DFT results

At the LDA level, CsRbPbCl6 (space group F-43m) shows a mean electron effective mass of 0.29 electron masses.
At the LDA level, Cs2LiBiI6 (space group P4/mmm) (remark: doubtful: it includes the strain energy of another functional's geometry) shows a formation energy of -1.3 eV per atom.
According to r²SCAN, TaVO5 (space group Pm) (pressure: 3 GPa) (remark: doubtful) has a computed band gap of 1.3 eV.
At the r²SCAN level, SrNb2C2 (space group P2/m) (-2% (001) biaxial strain) shows a longest distance from Sr to its first shell of neighbours of 3.770 Å and a strain normal to the (001) plane of 1.343 %.
According to GGA-PBE, CdBeSeTe (space group P3m1) has a hole mass (harmonic mean over directions) of 0.296 m_e.
According to r²SCAN, L11 CoPt (space group R-3m) (remark: doubtful: it includes the strain energy of another functional's geometry) has a formation energy of -0.1 eV per atom. In experiments on CoPt (P4/mmm), the formation enthalpy is -25 kJ/mol (thermochemical compilation).
According to PW91, a 2D form of ordered SnSe0.5Te1.5 (remark: doubtful) has an electron affinity of 4.6 eV.
At the PBE+U level, GdRu2Zn10 (space group Cmcm) shows a lattice constant a of 8.859 Å, a lattice constant b of 10.66 Å and a lattice constant c of 8.825 Å.